First-principles data

[DFT (r2SCAN)] PbTi2SnO6 in Pmm2: formation energy from the elements = -2.5 eV/atom
[DFT-PBE] CdBe4S5 in I-4: D_calc = 3.14 g/cc, ΔE vs. competing phases = 49 meV per atom, cohesive energy (E_coh) = 4.04 eV/atom
[DFT (r2SCAN)] YIrB in Pnma: bulk modulus = 98 GPa
[rev-vdW-DF2] C4H2S4 in P1: formation energy from the elements = 0.2 eV/atom
[r²SCAN+rVV10] RbNaB2O4 in P2_1/m: formation energy from the elements = -2.4 eV/atom
[hybrid DFT (HSE06)] K2LiYSb2 in P-4m2: computed minimum direct band gap = 2.34 eV
[DFT (r2SCAN)] La2PtCuGe6 in P4mm: D_calc = 8.09 g/cc, cohesive energy (E_coh) = 4.70 eV/atom, D(E_F) = 0.252 per eV per atom
[DFT (r2SCAN)] Cr3VS4 in P-1: V/N = 16 Å^3/atom
[a learned potential, on a structure that the potential relaxed and DFT didn't] CaY2ZrO6 in R3: volume of the MLFF-optimized structure without DFT optimization = 13.82 Å^3/atom, MLIP formation energy (MLIP-relaxed structure, no DFT relaxation) = -3.779 eV/atom, MLIP energy above competing phases (MLIP-relaxed structure, no DFT relaxation) = 50 meV per atom
[DFT-PBE] WO3 in Pm-3m: V/N = 14 Å^3/atom; vs experiment: WO3 (P21/c): volume = 13.22 Å³/atom (diffraction)
[DFT (r2SCAN)] TiPt4InSi in P4/mmm: magnetic moment per atom = 0.0 μB/atom
[DFT (r2SCAN)] Y2ZnSe4 in Fd-3m: magnetic moment per atom = 0.0 μB/atom